DFT results

MACE-MPA-0 (machine-learned potential) run on zinc-blende MgSe [F-43m, #216] finished: incompressibility = 50 GPa; vs measured: MgSe (Fm-3m): bulk modulus = 62.8 GPa (powder, energy-dispersive X-ray diffraction under pressure)
DFT-LDA run on rock-salt VC finished: incompressibility = 348 GPa
DFT (PBEsol) run on In6GeS [P-6m2] (remark: doubtful: it includes the strain energy of another functional's geometry) finished: formation energy from the elements = 0.12 eV atom⁻¹
PET-OMat-S (machine-learned potential) run on SnGe [P-6m2, #187], (11-20)-plane biaxial strain: +2% finished: V/N = 31.0 Å³/atom
r2SCAN meta-GGA run on Ga4YBN6 [P3m1, #156] finished: effective mass of electrons = 0.23 m_e
DFT (PBEsol) run on Cd2SSe [Cm, #8] finished: mass density = 5.264 g/cm3, nearest-neighbor distance averaged over all atoms = 2.556 angstrom, lattice parameter a = 15.56 angstrom, unit cell dimension b = 4.218 angstrom, lattice constant c = 10.04 angstrom, ∠(a, c) of the conventional cell = 105.3 degrees
rev-vdW-DF2 run on MoAlGeN [P-6m2, #187], under an applied pressure of 1.5 GPa finished: lattice parameter a = 2.876 angstrom, lattice constant c = 15.28 angstrom, mass density = 6.359 g/cm3, nearest-neighbor distance averaged over all atoms = 2.364 angstrom
DFT (PBE) run on PdAg4 [Ccce, #68] finished: V/N = 19.4 Å³/atom
DFT (PBEsol) run on RuNbSr2O6 [P4/mcc, #124] finished: net spin moment = 0.06 μB per atom
PET-OMAD-S (machine-learned potential) run on NbMo3C3Si [Immm, #71] finished: lowest optical phonon frequency at Γ (imaginary shown as negative) = -146.2 1/cm
r2SCAN+rVV10 run on TiHfN2 [R3m, #160] (remark: doubtful: it includes the strain energy of another functional's geometry) finished: formation energy from the elements = -1.73 eV atom⁻¹
DFT-LDA run on In2SeS, isolated sheet finished: lattice parameter a = 3.880 angstrom, nearest-neighbor distance averaged over all atoms = 2.558 angstrom, distance between the outermost atomic planes = 5.207 angstrom
optB88-vdW run on NaLiAl2S4 [C2221] finished: formation energy from the elements = -1.47 eV atom⁻¹
SevenNet-0 (machine-learned potential) run on Co4B3 [C2/c, #15] finished: V/N = 8.3 Å³/atom
PET-OMat-S (machine-learned potential) run on Sn7C [P-43m, #215], (001)-plane biaxial strain: -1.5% finished: lowest optical phonon frequency at Γ (imaginary shown as negative) = 36.16 1/cm
DFT (PBEsol) run on PdSeS [P21/c, #14], +1.5% [010]/[100] shear strain finished: E_strained − E_unstrained = 0.069 meV atom⁻¹, shearing stress (τ) = 0.074 GPa
PET-OMat-S (machine-learned potential) run on CoMnP [Pnma, #62], biaxially strained by -1.5% in the (100) plane, cell otherwise fixed finished: E_strained − E_unstrained = 7.493 meV atom⁻¹, average in-plane stress (tensile positive) = -7.270 GPa
DFT (PBEsol) run on Sn2ZnMgO6 [R3, #146], (0001)-plane biaxial strain: +1.2% finished: harmonic average of the effective mass of holes over crystal directions = 1.993 m_e, E_strained − E_unstrained = 3.307 meV atom⁻¹, average in-plane stress (tensile positive) = 4.095 GPa
DFT (PBE) run on Ga4Cu3Ba [P4/mmm, #123], (001)-plane biaxial strain: +1.5% finished: density of states within about 0.2 eV of the Fermi energy = 0.453 states/eV per atom, E_strained − E_unstrained = 2.431 meV atom⁻¹, average in-plane stress (tensile positive) = 1.298 GPa
rSCAN run on WZrSSe3 [P3m1, #156] (remark: doubtful) finished: density of states within about 0.2 eV of the Fermi energy = 0.143 states/eV per atom
DFT (PBEsol) run on CuSe [P42/mmc] finished: density of states within about 0.2 eV of the Fermi energy = 0.341 states/eV per atom, mean Fermi velocity ⟨vF⟩ = 7.431 10⁵ m/s
MACE-MPA-0 (machine-learned potential) run on Hg2Ca2CTe [P-6, #174] finished: formation energy from the elements = -0.03 eV atom⁻¹
PBE+U run on EuO [Fm-3m, #225], uniaxially strained by -1% along [111] finished: net spin moment = 3.50 μB per atom; vs measured: unstrained EuO (Fm-3m): saturation moment per atom = 3.4 μB (ground state)
DFT (PBEsol) run on Sc7Mg [P-6m2, #187] finished: density of states within about 0.2 eV of the Fermi energy = 1.888 states/eV per atom